Calculated properties

Compound & Symmetry & System & measured & Theory & Remark & Result \\
\hline
fluorite-type Al$_2$Cu & - & - & Al2Cu (I4/mcm): shear modulus = 41.4 GPa (4.2 K, ultrasonic pulse-echo); Al2Cu (body-centred tetragonal, I4/mcm): Young's modulus = 105 GPa & DFT-PBEsol & - & density of states within about 0.2 eV of the Fermi energy 0.280 states/eV per atom; mean magnitude of the group velocity on the Fermi surface 11.49 10⁵ m/s; Hill shear modulus 58.64 GPa; Hill-averaged Young's modulus 147.9 GPa; elastic constant C$_{11}$ 170.1 GPa; elastic constant C$_{12}$ 70.03 GPa \\
ordered Mg$_2$Sn$_{0.5}$Si$_{0.5}$O$_4$ & P2/m, #10 & - & - & rigid-ion Morse (force field) & without LO-TO splitting & highest-frequency Γ mode without LO–TO splitting 851 cm-1 \\
Sn & Ia-3 & - & Sn (I41/amd): volume = 27.06 Å³/atom (298 K, diffraction) & rev-vdW-DF2 & - & volume per atom 34.0 Å3/atom \\
CaCdZn & Ima2, #46 & under biaxial strain of +3% in the (001) plane & - & DFT-PBE & - & largest Cd–ligand distance in the first coordination shell 3.535 Å; strain component in the direction normal to (001) -2.662 % \\
stannous oxide & - & 2D form & - & DFT-PBEsol & without LO-TO splitting & highest-frequency Γ mode without LO–TO splitting 584 cm-1 \\
In$_2$GaP$_3$ & Cmc2$_1$, #36 & - & - & DFT-PBE & - & CBM effective mass 0.06 m_e \\
TaRuSe$_4$ & P2$_1$/c, #14 & - & - & revPBE & doubtful: it includes the strain energy of another functional's geometry & enthalpy of formation -0.22 eV per atom \\
L12 PdAu$_3$ & Pm$\bar{3}$m, #221 & - & - & DFT-PBEsol & - & elastic constant C$_{44}$ 44.21 GPa; Poisson's ratio (Voigt–Reuss–Hill average) 0.421; longitudinal acoustic velocity (polycrystalline average) 3.534 km/s; transverse elastic wave velocity in the polycrystal 1.308 km/s; Θ$_D$ (elastic) 174.3 K \\
HfAg & P4/nmm, #129 & - & - & DFT-r2SCAN & without LO-TO splitting & highest-frequency Γ mode without LO–TO splitting 165 cm-1 \\
ordered PbGe$_{2.5}$Si$_{2.5}$ & Pm, #6 & - & - & DFT-PBE & - & volume per atom 25.2 Å3/atom \\
Sn$_5$ZnO$_6$ & Pmm2, #25 & +2% strain applied along the [010] axis & - & PBE+D3(BJ) & doubtful: the gap is so narrow that the bands may be inverted & CBM effective mass 0.42 m_e \\
anatase-type stannic oxide & I4$_1$/amd, #141 & +2.4% biaxial (001) strain at constant perpendicular cell length & unstrained SnO2 (rutile, P42/mnm): highest zone-centre phonon = 779.5 cm⁻¹ (powder, 80 K, Raman spectroscopy) & revPBE+D3(BJ) & without LO-TO splitting & highest-frequency Γ mode without LO–TO splitting 647 cm-1 \\
lead(II) selenide & Fm$\bar{3}$m, #225 & using the PbS cell parameters & unstrained PbSe (Fm-3m): transverse speed of sound = 1750 m/s (300 K, ultrasonic pulse-echo), Debye temperature = 138 K (200 K, calorimetric); unstrained PbSe (NaCl type, Fm-3m): longitudinal speed of sound = 3220 m/s & PET-OMAD-S (machine-learned potential) & - & longitudinal acoustic velocity (polycrystalline average) 3.463 km/s; transverse elastic wave velocity in the polycrystal 1.655 km/s; Θ$_D$ (elastic) 187.7 K \\
CoV2C2 & Pnnm & - & - & DFT-PBE & - & maximum site-projected spin moment 0.000 Bohr magnetons \\
TaWMo$_2$N$_4$ & P3m1, #156 & -1% strain applied along the [0001] axis & - & PET-OMat-S (machine-learned potential) & - & volume per atom 10.3 Å3/atom \\
Pd3Co2NiSi3 & Pm & - & - & DFT (LDA) & doubtful: the run may have ended in a false, metastable or unconverged electronic or spin state & magnetic moment 0.01 Bohr magnetons per atom \\
In2Al3NP4 & Cm & +2% biaxial strain in the (010) plane & - & MACE-MPA-0 (machine-learned potential) & - & volume per atom 20.6 Å3/atom \\
HgZn4S3Se2 & R3m & - & - & MACE-MPA-0 (machine-learned potential) & - & bulk modulus B$_0$ 58 GPa \\
CuSnO$_2$ & P4/nmm, #129 & - & - & DFT (LDA) & - & density of states within about 0.2 eV of the Fermi energy 0.382 states/eV per atom \\
ordered In$_{0.2}$Ga$_{0.8}$P$_{0.8}$Sb$_{0.2}$ & R3m, #160 & +0.5% strain applied along the [0001] axis & - & DFT-PBEsol & - & volume per atom 22.8 Å3/atom \\
Ce$_2$HfO$_6$ & P$\bar{3}$m1, #164 & - & - & DFT-PBEsol & - & lattice parameter along the a axis 3.747 Å; c 9.058 Å; D$_{calc}$ 8.365 g cm⁻³; mean nearest-neighbour (NN) spacing 2.229 Å \\
TiSi$_3$O$_8$ & C2/m, #12 & - & - & DFT-PBE & - & volume per atom 8.7 Å3/atom \\
Ta$_2$Nb$_2$CN$_3$ & P$\bar{6}$m2, #187 & under biaxial strain of +0.8% in the (0001) plane & - & DFT-PBE & - & mean in-plane normal stress in the tension-positive convention 3.390 GPa \\
Ba$_2$LaSbO$_6$ & R$\bar{3}$, #148 & sheared by +2.25% between the [1$\bar{1}$00] and [11$\bar{2}$0] axes & - & DFT-r2SCAN & doubtful & CBM effective mass 0.63 m_e \\
Ga3ScO6 & Cm & at 4 GPa & - & PET-MAD-S 1.6+D3(BJ) (machine-learned potential) & - & volume per atom 10.2 Å3/atom \\
ordered GaTe$_{0.25}$Se$_{0.75}$ & P3m1, #156 & under biaxial strain of +0.5% in the (0001) plane & - & LDA+SOC & doubtful: the gap is so narrow that the bands may be crossed or inverted & calculated lowest direct band-gap energy E$_{dir}$ 0.114 eV \\
HfZrSe4 & - & sheet & - & DFT-PBE & - & EA 5.16 eV \\
Li$_6$CuCl$_8$ & Fm$\bar{3}$m, #225 & - & - & DFT (LDA) & - & density of states within about 0.4 eV of the Fermi energy 0.222 states/eV per atom; spin polarization P close to the Fermi level -51.86 %; maximum site-projected spin moment 0.517 Bohr magnetons \\
dhcp Fe & P63/mmc & - & Fe (Im-3m): volume = 11.64 Å³/atom (10 K, diffraction) & CHGNet 0.3.0 (machine-learned potential) & - & volume per atom 10.2 Å3/atom \\
hexagonal iron monogermanide & - & sheared by +3.6% between the [0001] and [1$\bar{1}$00] axes & unstrained FeGe (cubic B20, P213): saturation moment per atom = 0.5 μB & WC & - & magnetic moment 0.64 Bohr magnetons per atom \\
GeSi6C7 & R3m & - & - & DFT-r2SCAN & doubtful: it includes the strain energy of another functional's geometry & enthalpy of formation -0.25 eV per atom \\
Zn3Se2Te & P3m1 & - & - & PW91 & - & calculated VBM–CBM gap 0.58 eV \\